Simulation summary

Q: What does DFT (PBEsol) give for CsO₄Cl (space group P4₂/nmc) (remark: without LO-TO splitting)?
A: The maximum zone-center phonon frequency (no LO-TO splitting) is 1077 cm^-1.

Task: estimate the DFT (PBEsol) result for PbRhZrLi (space group F4̄3m) (remark: without LO-TO splitting).
Answer: maximum zone-center phonon frequency (no LO-TO splitting) 369 cm^-1

Q: What does DFT (PBEsol) give for PbSn₄ (space group P3̄m1) (remark: without LO-TO splitting)?
A: The maximum zone-center phonon frequency (no LO-TO splitting) is 102 cm^-1.

Task: estimate the DFT (PBEsol) result for Lu2SnSe (space group R-3m) (remark: without LO-TO splitting).
Answer: maximum zone-center phonon frequency (no LO-TO splitting) 174 cm^-1

Task: estimate the PET-MAD-S 1.6+D3(BJ) (machine-learned potential) result for TiFr₂H₆ (space group P3̄m1) (remark: without LO-TO splitting).
Answer: maximum zone-center phonon frequency (no LO-TO splitting) 1567 cm^-1

Task: estimate the DFT (PBEsol) result for Ru6AlSi (space group P4/mmm) (remark: without LO-TO splitting).
Answer: maximum zone-center phonon frequency (no LO-TO splitting) 302 cm^-1

Task: estimate the PET-OMat-S (machine-learned potential) result for Al₅CuIrTa (space group P3m1) (remark: without LO-TO splitting).
Answer: maximum zone-center phonon frequency (no LO-TO splitting) 394 cm^-1

Q: What does hybrid DFT (HSE06) give for Pt2Zn (space group P63/mmc) (remark: without LO-TO splitting)?
A: The maximum zone-center phonon frequency (no LO-TO splitting) is 211 cm^-1.

Q: What does rVV10 give for Pt₂ReSSe₅ (space group P3m1) (remark: without LO-TO splitting)?
A: The maximum zone-center phonon frequency (no LO-TO splitting) is 296 cm^-1.

Q: What does MACE-MPA-0+D3(BJ) (machine-learned potential) give for C₁₈H₈N₄O₂ (space group P2₁/c) (remark: doubtful: it relaxed to a cell whose proportions differ from the given one's by over 8%; without LO-TO splitting)?
A: The maximum zone-center phonon frequency (no LO-TO splitting) is 3179 cm^-1.

Q: What does rVV10 give for C₃₀H₃₂N₂O₂ (space group P1̄) (at 4 GPa) (remark: doubtful: the cell isn't fully relaxed; without LO-TO splitting)?
A: The maximum zone-center phonon frequency (no LO-TO splitting) is 3135 cm^-1.

Task: estimate the PET-OMat-S (machine-learned potential) result for CoW₈ (space group I4/mmm) (remark: without LO-TO splitting).
Answer: maximum zone-center phonon frequency (no LO-TO splitting) 201 cm^-1

Task: estimate the PET-OMAD-S+D3(BJ) (machine-learned potential) result for Sn₃HfS₆Se₂ (space group P3m1) (remark: without LO-TO splitting).
Answer: maximum zone-center phonon frequency (no LO-TO splitting) 346 cm^-1

Task: estimate the DFT (PBEsol) result for Au₂NpGe₂ (space group I4/mmm) (remark: not the ground state; without LO-TO splitting).
Answer: maximum zone-center phonon frequency (no LO-TO splitting) 284 cm^-1

Q: What does PET-OMat-S (machine-learned potential) give for ZnPt₃V₂ (space group P4/mmm) (remark: without LO-TO splitting)?
A: The maximum zone-center phonon frequency (no LO-TO splitting) is 294 cm^-1.

Task: estimate the r2SCAN+D3(BJ) result for CS2 (space group P42/mnm) (remark: without LO-TO splitting).
Answer: maximum zone-center phonon frequency (no LO-TO splitting) 1543 cm^-1
In the lab, CS2 (Cmce) shows a highest zone-centre phonon of 1530 cm⁻¹ (ATR infrared).

Task: estimate the DFT (LDA) result for Ca₄S₃ (space group R3̄m) (remark: without LO-TO splitting).
Answer: maximum zone-center phonon frequency (no LO-TO splitting) 300 cm^-1

Task: estimate the MACE-MPA-0 (machine-learned potential) result for TiAl₂MnO₆ (space group R3) (remark: not the ground state; without LO-TO splitting).
Answer: maximum zone-center phonon frequency (no LO-TO splitting) 680 cm^-1

Task: estimate the SevenNet-l3i5+D3(BJ) (machine-learned potential) result for ZnHgMgS₃ (space group Imm2) (remark: without LO-TO splitting).
Answer: maximum zone-center phonon frequency (no LO-TO splitting) 362 cm^-1

Q: What does DFT (PBEsol) give for InAlB2Sb4 (space group I-42m) (remark: without LO-TO splitting)?
A: The maximum zone-center phonon frequency (no LO-TO splitting) is 506 cm^-1.

Task: estimate the PET-OMat-S (machine-learned potential) result for AlFeRuTi (space group F4̄3m) (remark: without LO-TO splitting).
Answer: maximum zone-center phonon frequency (no LO-TO splitting) 330 cm^-1

Task: estimate the PET-OMat-S (machine-learned potential) result for Cu₅W (space group Amm2) (remark: without LO-TO splitting).
Answer: maximum zone-center phonon frequency (no LO-TO splitting) 241 cm^-1

Task: estimate the SevenNet-0 (machine-learned potential) result for Ta₂Sr₃O₃S₄ (space group P6₃) (remark: without LO-TO splitting).
Answer: maximum zone-center phonon frequency (no LO-TO splitting) 769 cm^-1

Q: What does EAM (force field) give for Pt₂Co₉Fe (space group P3m1) (remark: without LO-TO splitting)?
A: The maximum zone-center phonon frequency (no LO-TO splitting) is 315 cm^-1.